According to r²SCAN+rVV10, the (100) defect chalcopyrite HgAl2Se4 surface has a valence band maximum below the vacuum level of 6.21 eV.

According to r²SCAN, the (113) tetragonal Fe3Pt4Ga surface (P4/mmm, No. 123) has a work function Φ of 4.64 eV.

At the r²SCAN+rVV10 level, the (101) tetragonal BiIn3Te4 surface (I4/mmm, No. 139) shows a work function Φ of 4.39 eV.

According to r²SCAN, a Cu interstitial defect in zinc silicate phase IV (remark: may include the filling of a band) has a Cu binding energy (one added atom) of -3.15 eV.

According to r²SCANh, tetragonal SrAg8Cd15Al8S32 (I-4, No. 82) has a calculated Eg^SOC of 2.46 eV, a calculated density of 4.28 g/cm³ and an energy relative to the most stable decomposition products of 15 meV atom⁻¹.

According to r²SCAN, orthorhombic Cs4Au4Se7 (Pmc21, No. 26) (non-spin-polarized) has an average volume per atom of 34.4 Å³ per atom.

At the r²SCAN level, the (11-20) hexagonal Ba4H6O surface (P63mc, No. 186) shows an E_surf of 0.36 J/m^2.

According to r²SCAN+U, orthorhombic Y3WO7 (Cmcm, No. 63) has a bulk modulus K of 163 GPa.

At the r²SCAN level, orthorhombic Cu2ZnIn2S5 (C2221, No. 20) shows a bulk modulus K of 75 GPa.

According to r²SCAN+rVV10, monoclinic MnCr2O8 (C2/m, No. 12) has a maximum on-site magnetic moment of 2.38 μB, a Js of 0.00 T and an energy advantage of parallel spin alignment over the best alternative arrangement of -13 meV per magnetic atom.

According to r²SCAN+rVV10, orthorhombic Li9Mg3Zn2 (Immm, No. 71) has a modulus of rigidity of 13 GPa and a Young's modulus of 33 GPa.

At the r²SCAN level, monoclinic IrPt5 (C2/m, No. 12) shows a modulus of rigidity of 79 GPa and a Young's modulus of 218 GPa.

According to derived from HSE06, and from the study of self-trapping (r²SCAN, with the carrier's self-interaction removed), with any spin-orbit correction, triclinic ordered CaZr0.75Ti0.25O3 (P-1, No. 2) has a calculated band gap (including any spin-orbit correction) minus the self-trapped electron level depth of 3.33 eV.

At the r²SCAN level, tetragonal Y2NpRu3 (P4/mmm, No. 123) shows a calculated density of 10.17 g/cm³, an energy relative to the most stable decomposition products of 110 meV atom⁻¹, a crystal binding energy relative to isolated atoms of 5.60 eV per atom and a DOS(EF) of 0.76 per eV per atom.

At the r²SCAN level, the (001) orthorhombic LaNbN2 surface (Pnma, No. 62) shows an E_surf of 1.49 J/m^2.

According to RPBE, the (11-21) surface of TmMgIn (P-62m) (remark: on the MgIn side of (11−21), next to In, Mg and Tm) has an E_ads(dissociated H2, adjacent fragments, RPBE) of -0.76 eV.

According to r²SCAN, tetragonal TaS4 (P4/mcc, No. 124) has an average volume per atom of 18.8 Å³ per atom.

At the r²SCANh level, Gd2Mo2O7 (Fd-3m) shows an average volume per atom of 12.6 Å³ per atom.

At the r²SCAN+rVV10 level, the (001) monoclinic SrSn(PO4)2 surface (C2/m, No. 12) shows an E_surf of 0.96 J/m^2.

At the r²SCAN+U level, monoclinic Mg3Co3(AsO4)4 (P21/c, No. 14) shows an average volume per atom of 12.1 Å³ per atom.

According to r²SCAN, the (10-2) monoclinic La2Pt4B surface (P21/m, No. 11) has an E_surf of 1.04 J/m^2.

According to RPBE, the (10-10) hexagonal Hf2ZnN surface (P63/mmc, No. 194) has a RPBE molecular adsorption energy of N2 of -0.80 eV.

According to r²SCAN, trigonal Sr3MnTi2O9 (P-3m1, No. 164) has a formation enthalpy of -3.19 eV per atom.

According to r²SCAN, the (013) surface of NbMnP (Pnma) has a work function Φ of 4.06 eV.

At the r²SCAN level, monoclinic MgAg4In (C2/m, No. 12) shows a H2O adsorption energy (r2SCAN) of -0.67 eV, a NH3 adsorption energy (r2SCAN) of -0.89 eV and a ΔEad(H2O) − ΔEad(NH3) from DFT with r²SCAN of 0.226 eV.

At the r²SCAN level, Dy13Tl2 (P-1) shows an average volume per atom of 30.6 Å³ per atom.

At the r²SCAN level, orthorhombic LaNiIr (Imma, No. 74) shows a magnetic moment per atom of 0.00 Bohr magnetons per atom.

According to r²SCAN+rVV10, a neutral Sr monovacancy in tetragonal Sr8As5Br (I-4, No. 82) (under strontium-rich conditions) has a defect formation energy of 3.68 eV.

According to an optimally tuned hybrid with spin-orbit coupling, tetragonal KAg2PS4 (I-42m, No. 121) has a calculated VBM–CBM gap of 2.86 eV. Experiment gives it an optical gap of 2.92 eV (at an unstated temperature, from a Tauc plot).

According to r²SCAN, karrooite (MgTi2O5) (Cmcm) has a formation enthalpy of -3.29 eV per atom. Experimentally, it has a formation enthalpy of -2509.3 kJ/mol (298 K, solution calorimetry).

At the RPBE level, tetragonal Rh3CuAl2 (P4/mmm, No. 123) (remark: −0.43 eV and −0.39 eV on other faces) shows a relative adsorption energy Ead(H) − Ead(OH) at the RPBE level of -0.09 eV.

At the r²SCAN+rVV10 level, orthorhombic SrPtIn (Pnma, No. 62) shows an average volume per atom of 24.1 Å³ per atom.